Task: estimate the PET-OMat-S (machine-learned potential) result for Ti$_2$B (R-3m).
Answer: volume 14.3 Å3/atom

Task: estimate the PET-OMat-S (machine-learned potential) result for Ti2Pd2GeSi (R3m) (+2.4% biaxial strain in the (0001) plane).
Answer: volume 17.8 Å3/atom

Q: What does DFT-HSE06 give for ordered HgS$_{0.5}$Te$_{0.5}$ (P3m1)?
A: The volume is 30.6 Å3/atom.

Q: What does BEEF-vdW give for ordered Mg$_{0.5}$Cd$_{0.5}$S (P3m1) (-2% uniaxial strain parallel to [1-100])?
A: The volume is 24.7 Å3/atom.

Q: What does DFT (LDA) give for CdIn$_2$Te$_2$Se$_2$ (C2)?
A: The volume is 30.7 Å3/atom.

Task: estimate the WC result for IrSb$_2$ (Fm-3m).
Answer: volume 22.2 Å3/atom

Task: estimate the DFT-r2SCAN result for Mo$_2$IrRh (P4/mmm) (under biaxial strain of +0.8% in the (001) plane).
Answer: volume 14.8 Å3/atom

Task: estimate the DFT-PBEsol result for sodium aurate (NaAuO$_2$) (Cmcm).
Answer: volume 14.9 Å3/atom

Q: What does DFT-PBEsol give for BaAg$_2$P$_4$ (Fddd)?
A: The volume is 21.7 Å3/atom.

Task: estimate the DFT-PBEsol result for Pt$_2$AuZn$_3$ (P4/mmm).
Answer: volume 14.4 Å3/atom

Q: What does AM05 give for Mg5S2Se2Te (R3m)?
A: The volume is 26.2 Å3/atom.

Task: estimate the DFT-r2SCAN result for α′-Ag3In (Pm-3m).
Answer: volume 18.4 Å3/atom
In the lab, it shows a volume of 17.79 Å³/atom (diffraction).

Q: What does MACE-MPA-0 (machine-learned potential) give for Ni$_2$AlSi$_2$ (P-3m1)?
A: The volume is 12.7 Å3/atom.

Task: estimate the DFT-PBEsol result for SnGeC (P3m1).
Answer: volume 18.9 Å3/atom

Q: What does SevenNet-l3i5 (machine-learned potential) give for ordered In$_{0.8}$Ga$_{0.2}$P$_{0.2}$Sb$_{0.8}$ (R3m)?
A: The volume is 33.4 Å3/atom.

Q: What does HISS give for strontium orthostannate (Sr$_2$SnO$_4$) (Pbam)?
A: The volume is 14.5 Å3/atom.

Task: estimate the rVV10 result for germanium diselenide (GeSe$_2$) (I-42d) (under biaxial strain of +1.5% in the (110) plane) (remark: doubtful: it relaxed to a cell whose proportions differ from the given one's by over 8%).
Answer: volume 28.3 Å3/atom

Task: estimate the DFT-HSE06 result for Ti$_3$Mn (Immm) (P = 1.5 GPa).
Answer: volume 14.9 Å3/atom

Q: What does optB88-vdW give for NiInGe (F-43m)?
A: The volume is 18.2 Å3/atom.

Task: estimate the r²SCAN0 result for BaSr$_2$Pb$_3$Se$_6$ (C2/m).
Answer: volume 31.0 Å3/atom

Q: What does DFT-PBEsol give for YAlF$_6$ (Fm-3m) (under biaxial strain of +1.5% in the (001) plane)?
A: The volume is 16.1 Å3/atom.

Q: What does DFT-HSE06 give for LaPd$_2$Ag$_3$ (P6/mmm)?
A: The volume is 20.1 Å3/atom.

Q: What does optB88-vdW give for NbSiSb (P4/nmm)?
A: The volume is 19.0 Å3/atom.

Task: estimate the PET-MAD-S 1.6 (machine-learned potential) result for ordered AlAs$_{0.2}$Sb$_{0.8}$ (R3m) (P = 2 GPa).
Answer: volume 27.2 Å3/atom

Q: What does r²SCAN+D4 give for 6H-zinc sulphide (P = 1.5 GPa)?
A: The volume is 19.0 Å3/atom.
In the lab, ZnS (16-layer polytype, P63mc) at ambient pressure shows a volume of 19.78 Å³/atom (diffraction).

Task: estimate the r²SCAN-L result for PtPd$_2$Ga (P4/mmm).
Answer: volume 15.1 Å3/atom

Task: estimate the DFT-r2SCAN result for LiZn$_2$GaO$_4$ (I-42m).
Answer: volume 11.3 Å3/atom

Q: What does DFT (LDA) give for cubic PbTiO3 (Pm-3m)?
A: The volume is 11.8 Å3/atom.
Experimentally, PbTiO3 (P4mm) has a volume of 12.68 Å³/atom (298 K, diffraction).

Task: estimate the DFT-r2SCAN result for Rh5Zn (P4/mmm).
Answer: volume 13.6 Å3/atom

Task: estimate the DFT (LDA) result for TiNb (Pm-3m).
Answer: volume 16.4 Å3/atom

Task: estimate the DFT-PBEsol result for zirconium diselenide (ZrSe$_2$) (C2/m).
Answer: volume 24.8 Å3/atom

Q: What does rev-vdW-DF2 give for SiSSe (Cmmm)?
A: The volume is 24.5 Å3/atom.